DFT results

## In4GeS3 [I4/mmm], -1% uniaxial strain along [100]
r2SCAN meta-GGA results
remark: without LO-TO splitting
ω_max(Γ): 212 cm-1

## rocksalt cadmium(II) oxide, -2.25% biaxial strain in the (110) plane
PET-OMAD-S (machine-learned potential) results
remark: without LO-TO splitting
ω_max(Γ): 322 cm-1
lab value: unstrained CdO (rocksalt, Fm-3m): highest zone-centre phonon 262 cm⁻¹ (infrared measurements)

## In2Ga2N3As [Pmm2, orthorhombic], +3.6% biaxial strain in the (010) plane
r2SCAN meta-GGA results
remark: without LO-TO splitting
ω_max(Γ): 535 cm-1

## ScZrIn [P6_3/mmc, hexagonal]
GGA-PBEsol results
remark: without LO-TO splitting
ω_max(Γ): 230 cm-1

## GaAl2N3 [Imm2, orthorhombic], -2% biaxial strain in the (001) plane
r2SCAN meta-GGA results
remark: without LO-TO splitting
ω_max(Γ): 754 cm-1

## MnSnF6 [Fm-3m, cubic]
r2SCAN meta-GGA results
remark: not the ground state; doubtful: two programs disagree under PBEsol; without LO-TO splitting
ω_max(Γ): 609 cm-1

## VRhCo4 [F-43m, cubic]
MACE-MPA-0 (machine-learned potential) results
remark: without LO-TO splitting
ω_max(Γ): 320 cm-1

## TiHfMoSi6 [P2, monoclinic]
GGA-PBEsol results
remark: without LO-TO splitting
ω_max(Γ): 410 cm-1

## PdCu4Sb [F-43m, cubic], +1.12% shear strain between [001] and [110]
GGA-PBEsol results
remark: without LO-TO splitting
ω_max(Γ): 336 cm-1

## chalcopyrite CuGaS2 [I-42d]
PET-OMat-S (machine-learned potential) results
remark: without LO-TO splitting
ω_max(Γ): 342 cm-1
lab value: highest zone-centre phonon 372 cm⁻¹ (chalcopyrite, Raman spectroscopy)

## KAuC2 [P4_2/mmc, tetragonal]
r2SCAN meta-GGA results
remark: without LO-TO splitting
ω_max(Γ): 2049 cm-1
lab value: KAuC2 (P4/mmm): highest zone-centre phonon 1997 cm⁻¹ (powder, Raman)

## BaSrF2 [R-3m, rhombohedral], -1.5% biaxial strain in the (0001) plane
BLYP results
remark: without LO-TO splitting
ω_max(Γ): 271 cm-1

## YInSe2 [R-3m, rhombohedral]
SevenNet-l3i5 (machine-learned potential) results
remark: without LO-TO splitting
ω_max(Γ): 154 cm-1

## NaGeCl3 [R3c]
GAM results
remark: without LO-TO splitting
ω_max(Γ): 281 cm-1

## MgCu4Al [F-43m, cubic]
r2SCAN meta-GGA results
remark: without LO-TO splitting
ω_max(Γ): 349 cm-1

## phosphorus trichloride [P6_3, hexagonal], at 1.5 GPa
rVV10 results
remark: without LO-TO splitting
ω_max(Γ): 467 cm-1

## LiBSe2 [I-42d, tetragonal], at 3 GPa
r2SCAN meta-GGA results
remark: without LO-TO splitting
ω_max(Γ): 630 cm-1

## Rb2CuAuC4 [Pmmm, orthorhombic], at 1.5 GPa
HSE06 hybrid DFT results
remark: without LO-TO splitting
ω_max(Γ): 2099 cm-1

## PbHg4S5 [Imm2, orthorhombic]
r2SCAN meta-GGA results
remark: without LO-TO splitting
ω_max(Γ): 267 cm-1

## β-barium hexafluorozirconate
GGA-PBEsol results
remark: without LO-TO splitting
ω_max(Γ): 549 cm-1

## MoPAs [Cmc2_1, orthorhombic], -0.75% biaxial strain in the (001) plane
GGA-PBEsol results
remark: without LO-TO splitting
ω_max(Γ): 446 cm-1

## Ga5N4As [I-4m2, tetragonal]
GGA-PBEsol results
remark: without LO-TO splitting
ω_max(Γ): 614 cm-1

## CaAs2O6 [P-31m]
GGA-PBEsol results
remark: without LO-TO splitting
ω_max(Γ): 727 cm-1

## kesterite CZGS [I-4, tetragonal], +1% biaxial strain in the (100) plane
HSE06 hybrid DFT results
remark: without LO-TO splitting
ω_max(Γ): 379 cm-1